MnNi2Cl6 [C2/m] | rev-vdW-DF2 | volume 20.4 Å³/atom
tetragonal WGeSi [I4mm] | SevenNet-l3i5 (machine-learned potential) | volume 14.5 Å³/atom
fcc silver | GGA-PBE | volume 17.9 Å³/atom; vs experiment: volume = 17.05 Å³/atom (293 K, diffraction)
zinc blende cadmium sulphide [F-43m] | MACE-MPA-0 (machine-learned potential) | volume 26.3 Å³/atom; vs experiment: volume = 24.81 Å³/atom (diffraction)
orthorhombic Hf2ZrTaSi8 [C222] | SevenNet-l3i5 (machine-learned potential) | volume 15.8 Å³/atom
monoclinic Cd2Hg3Se2Te3 [Cm] | MACE-MPA-0 (machine-learned potential) | volume 34.3 Å³/atom
trigonal Ru2RhAl3 [P-3m1] | GGA-PBE | volume 13.5 Å³/atom
InGaP2 [Pmn21] | GGA-PBE | volume 23.5 Å³/atom
trigonal ordered Si0.5Ge0.5 [P3m1] | PET-MAD-S 1.6 (machine-learned potential) | volume 21.4 Å³/atom
monoclinic CaY2Te2Se2 [P2/m] | PET-OMat-S (machine-learned potential) | volume 32.1 Å³/atom
BN [P-6m2] | DFT-LDA | volume 8.7 Å³/atom; vs experiment: BN (F-43m): volume = 5.91 Å³/atom (diffraction)
cubic ordered Mg0.75Cd0.25O [Pm-3m] | GGA-PBEsol | volume 10.7 Å³/atom
body-centered cubic tungsten | r2SCAN meta-GGA | volume 15.9 Å³/atom; vs experiment: volume = 15.85 Å³/atom (298 K, diffraction)
rhombohedral ordered HgSe0.4Te0.6 [R3m] | GGA-PBEsol | volume 32.4 Å³/atom
zinc blende aluminum arsenide | GGA-PBEsol | volume 22.9 Å³/atom; vs experiment: volume = 22.67 Å³/atom (diffraction)
orthorhombic In2GaP2As [Imm2] | MACE-MPA-0+D3(BJ) (machine-learned potential) | volume 24.9 Å³/atom
rhombohedral Co6NiPdSi8 [R3] | DFT-LDA | volume 10.8 Å³/atom
rhombohedral ordered AlAs0.5Sb0.5 [R3m] | r2SCAN meta-GGA | volume 26.1 Å³/atom
zinc blende mercury telluride | MACE-MPA-0 (machine-learned potential) | volume 37.1 Å³/atom; vs experiment: volume = 34.01 Å³/atom (diffraction)
Fe3Ag [Pm-3m] | GGA-PBEsol | volume 12.6 Å³/atom
rhombohedral ZnSnCTe [R3m] | GGA-PBEsol | volume 21.4 Å³/atom
rhombohedral LiSbSn2O6 [R3] | GGA-PBE | volume 13.0 Å³/atom
Ni3FePd5Co3 [P31m] | EAM (force field) | volume 12.9 Å³/atom
ScIn3O6 [R3] | r2SCAN meta-GGA | volume 12.6 Å³/atom
GePbSi2C3Sn [Pm] | DFT-LDA | volume 15.2 Å³/atom
monoclinic ordered SnSe1.25S0.75 [Cm] | r²SCAN+D3(BJ) | volume 25.1 Å³/atom
tetragonal ordered CoAl0.5Ga0.5 [P4/mmm] | r2SCAN meta-GGA | volume 11.4 Å³/atom
orthorhombic Zr2HfTiO8 [Immm] | MACE-MPA-0 (machine-learned potential) | volume 12.5 Å³/atom
rhombohedral GeCSi6 [R3] | GFN1-xTB (tight binding) | volume 17.7 Å³/atom
rhombohedral ordered Sn0.5Ge0.5 [R-3m] | GGA-PBEsol | volume 30.0 Å³/atom
monoclinic SnGeSi6O16 [C2] | GGA-PBEsol | volume 15.3 Å³/atom
trigonal Pt2Ni2GeSi [P3m1] | SevenNet-l3i5 (machine-learned potential) | volume 14.3 Å³/atom